Computed values

Task: estimate the r2SCAN+U result for orthorhombic CoDy₂BaO₅ (Immm, #71).
Answer: modulus of rigidity 71.6 GPa, elastic modulus 185 GPa, ν 0.29, density 8.05 g cm⁻³, bulk modulus under hydrostatic loading 145 GPa and AU 0.76

Task: estimate the r2SCAN+rVV10 result for Cd2AsCl2 (P21/c).
Answer: modulus of rigidity 15.1 GPa, elastic modulus 40.3 GPa, ν 0.33, density 4.83 g cm⁻³, bulk modulus under hydrostatic loading 39.3 GPa and AU 0.59

Task: estimate the r²SCAN result for tetragonal Sn₂Pt₉Fe (P4/mmm, #123).
Answer: modulus of rigidity 72.2 GPa, elastic modulus 196 GPa, ν 0.36, density 18 g cm⁻³, bulk modulus under hydrostatic loading 229 GPa and AU 0.15

Task: estimate the r²SCAN result for hexagonal PdNi₃CaB (P6/mmm, #191).
Answer: modulus of rigidity 63.1 GPa, elastic modulus 165 GPa, ν 0.31, density 7.06 g cm⁻³, bulk modulus under hydrostatic loading 145 GPa and AU 0.16

Task: estimate the r²SCAN result for cubic ZnPd₂Zr (Fm3̄m, #225).
Answer: modulus of rigidity 25.2 GPa, elastic modulus 71.8 GPa, ν 0.42, density 9.41 g cm⁻³, bulk modulus under hydrostatic loading 156 GPa and AU 1.4

Task: estimate the r²SCAN result for rhombohedral Ga₂ZnRuSc₄ (R3̄m, #166).
Answer: modulus of rigidity 50.0 GPa, elastic modulus 129 GPa, ν 0.29, density 5.64 g cm⁻³, bulk modulus under hydrostatic loading 101 GPa and AU 1.3

Task: estimate the r²SCAN result for orthorhombic Ga₂Ca₃P₄ (Pnnm, #58).
Answer: modulus of rigidity 39.0 GPa, elastic modulus 95.3 GPa, ν 0.22, density 3.21 g cm⁻³, bulk modulus under hydrostatic loading 53.5 GPa and AU 0.75
As measured, Ga2Ca3P4 (monoclinic, C2/c) has a density of 3.174 g/cm³ (single crystal, 200 K, X-ray density).

Q: What does r²SCAN give for OsSbSe (P21/c)?
A: The modulus of rigidity is 98.2 GPa, the elastic modulus is 241 GPa, the ν is 0.23, the density is 10.7 g cm⁻³, the bulk modulus under hydrostatic loading is 146 GPa and the AU is 0.31.
In the lab, OsSbSe (P21/c) shows a density of 10.89 g/cm³ (arsenopyrite type, 298 K, X-ray density).

Task: estimate the r²SCAN result for tetragonal Mn₂CrGeN (I4/mcm, #140).
Answer: modulus of rigidity 57.7 GPa, elastic modulus 145 GPa, ν 0.26, density 6.49 g cm⁻³, bulk modulus under hydrostatic loading 99.0 GPa and AU 0.24

Task: estimate the r2SCAN+rVV10 result for monoclinic VRhTe₄ (Cm, #8).
Answer: modulus of rigidity 19.2 GPa, elastic modulus 49.8 GPa, ν 0.30, density 7.31 g cm⁻³, bulk modulus under hydrostatic loading 36.6 GPa and AU 2.4

Q: What does r2SCAN+rVV10 give for CsCl-type RbBr (Pm3̄m, #221)?
A: The modulus of rigidity is 12.0 GPa, the elastic modulus is 29.9 GPa, the ν is 0.25, the density is 4.06 g cm⁻³, the bulk modulus under hydrostatic loading is 19.7 GPa and the AU is 0.24.
As measured, RbBr (Pm-3m) has a bulk modulus of 16.3 GPa (extrapolated to zero pressure, where this structure is unstable, at 300 K, by x-ray diffraction under compression, on a polycrystal). As measured, RbBr (Fm-3m) has a shear modulus of 6.5 GPa (298 K, Hill average of single-crystal elastic constants, ultrasonic), a Young's modulus of 17 GPa (polycrystal, 298 K) and a Poisson's ratio of 0.29 (polycrystal, 298 K). As measured, RbBr (face-centred cubic, Fm-3m) has a density of 3.35 g/cm³.

Q: What does r2SCAN+rVV10 give for cubic ordered In₀.₂₅Ga₀.₇₅Sb (P4̄3m, #215)?
A: The modulus of rigidity is 30.5 GPa, the elastic modulus is 76.7 GPa, the ν is 0.26, the density is 5.62 g cm⁻³, the bulk modulus under hydrostatic loading is 52.8 GPa and the AU is 0.45.

Task: estimate the r2SCAN+U+rVV10 result for orthorhombic CoCs₂Cl₄ (Pnma, #62).
Answer: modulus of rigidity 7.7 GPa, elastic modulus 20.0 GPa, ν 0.30, density 3.44 g cm⁻³, bulk modulus under hydrostatic loading 16.2 GPa and AU 0.22
As measured, CoCs2Cl4 (Pnma) has a density of 3.34 g/cm³ (K2SO4 type, electron diffraction) and a bulk modulus of 17 GPa.

Task: estimate the r²SCAN result for cubic CrPTe (P2₁3, #198).
Answer: modulus of rigidity 61.2 GPa, elastic modulus 148 GPa, ν 0.21, density 5.74 g cm⁻³, bulk modulus under hydrostatic loading 83.5 GPa and AU 0.11

Q: What does r²SCAN give for orthorhombic Mo₂Na₂O₇ (Cmce, #64)?
A: The modulus of rigidity is 26.7 GPa, the elastic modulus is 68.1 GPa, the ν is 0.28, the density is 3.71 g cm⁻³, the bulk modulus under hydrostatic loading is 46.5 GPa and the AU is 1.0.
When it is measured, the density is 3.53 g/cm³ (orthorhombic).

Q: What does r²SCAN give for V5Cr4Ga (P4/mmm)?
A: The modulus of rigidity is 59.4 GPa, the elastic modulus is 154 GPa, the ν is 0.29, the density is 6.78 g cm⁻³, the bulk modulus under hydrostatic loading is 124 GPa and the AU is 0.73.